Calculated properties

DFT-r2SCAN run on hafnium niobium titanium nitride (Hf3NbTi2N6) in C2/m, monoclinic finished: crystal density = 10.37 g/cm^3, average nearest-neighbour interatomic distance = 2.179 angstrom, a = 9.870 angstrom, b-axis lattice constant = 4.426 angstrom, cell length c = 6.249 angstrom, conventional unit cell angle β = 108.5 degrees
DFT-PBEsol run on TaTiW2 intermetallic in P2/m, monoclinic finished: crystal density = 15.38 g/cm^3, average nearest-neighbour interatomic distance = 2.734 angstrom, a = 2.773 angstrom, b-axis lattice constant = 4.475 angstrom, cell length c = 5.263 angstrom, conventional unit cell angle β = 99.67 degrees
DFT-PBE run on ruthenium palladium platinum silicide (Ru2PdPtSi2) in P-6m2, hexagonal finished: crystal density = 11.14 g/cm^3, average nearest-neighbour interatomic distance = 2.526 angstrom, a = 4.165 angstrom, cell length c = 5.551 angstrom, mean Pt-site bond distance (CN = 3) = 2.405 angstrom
DFT (LDA) run on Ni6SbS2 in I4mm, tetragonal finished: crystal density = 7.939 g/cm^3, average nearest-neighbour interatomic distance = 2.245 angstrom, a = 3.571 angstrom, cell length c = 17.65 angstrom, mean distance between the S site and its first-shell neighbors = 2.298 angstrom
DFT-PBEsol run on NbP in P63/mmc finished: crystal density = 6.534 g/cm^3, average nearest-neighbour interatomic distance = 2.515 angstrom, a = 3.401 angstrom, cell length c = 6.286 angstrom, mean P-site bond distance (CN = 6) = 2.515 angstrom; vs experiment: NbP (β-NbP): density 6.48 g/cm³
DFT-PBE run on VAlO3 in R3c, spins alternating (10-10) planes finished: crystal density = 4.398 g/cm^3, average nearest-neighbour interatomic distance = 1.894 angstrom
DFT-PBE run on Cd4SnSiO8 in P2/m, monoclinic finished: crystal density = 6.953 g/cm^3, average nearest-neighbour interatomic distance = 2.061 angstrom, a = 5.606 angstrom, b-axis lattice constant = 3.114 angstrom, cell length c = 9.919 angstrom, conventional unit cell angle β = 92.22 degrees
DFT-PBE run on lutetium fluoride (LuF3) in P-3m1, trigonal, uniaxially strained by -2.4% along [0001] finished: crystal density = 7.112 g/cm^3, mean transverse normal strain = 0.238 %; vs experiment: unstrained LuF3 (Pnma): density 8.44 g/cm³
DFT-PBE run on B2 CoAl finished: crystal density = 6.155 g/cm^3, average nearest-neighbour interatomic distance = 2.469 angstrom, a = 2.851 angstrom, mean Co-site bond distance (CN = 8) = 2.469 angstrom; vs experiment: density 6.04 g/cm³, a = 2.86 Å
DFT-PBEsol run on CuNbO3 in R-3c finished: crystal density = 6.224 g/cm^3, average nearest-neighbour interatomic distance = 1.964 angstrom, a = 5.148 angstrom, cell length c = 14.26 angstrom, mean Cu-site bond distance (CN = 3) = 1.954 angstrom
DFT-PBE run on Cu in Fm-3m, cubic (remark: doubtful) finished: crystal density = 8.811 g/cm^3; vs experiment: density 8.96 g/cm³ (cubic, 298 K)
DFT-PBEsol run on rock-salt AgCl in Fm-3m finished: crystal density = 5.878 g/cm^3, average nearest-neighbour interatomic distance = 2.725 angstrom, a = 5.451 angstrom, mean Cl-site bond distance (CN = 6) = 2.725 angstrom; vs experiment: density 5.55 g/cm³ (cerargyrite, 298 K), a = 5.547 Å (sodium chloride structure)
DFT-PBEsol run on LaFe2 intermetallic in Fd-3m, cubic, AFM stacking of FM (001) layers finished: crystal density = 8.702 g/cm^3, average nearest-neighbour interatomic distance = 2.671 angstrom
DFT (LDA) run on nickel selenide (NiSe2) in Pa-3, cubic finished: crystal density = 7.460 g/cm^3, average nearest-neighbour interatomic distance = 2.391 angstrom, a = 5.778 angstrom, mean Ni-site bond distance (CN = 6) = 2.391 angstrom; vs experiment: density 6.7948 g/cm³ (300 K), a = 5.96 Å (pyrite)
PBE+D3(BJ) run on PtTa2P3F3 in Cm, monoclinic finished: crystal density = 8.120 g/cm^3, average nearest-neighbour interatomic distance = 2.194 angstrom, a = 12.43 angstrom, b-axis lattice constant = 2.744 angstrom, cell length c = 9.358 angstrom, conventional unit cell angle β = 115.0 degrees
DFT-r2SCAN run on LaGa6 intermetallic in Pm-3m, cubic finished: crystal density = 4.693 g/cm^3, average nearest-neighbour interatomic distance = 2.551 angstrom, a = 5.820 angstrom, mean Ga-site bond distance (CN = 5) = 2.464 angstrom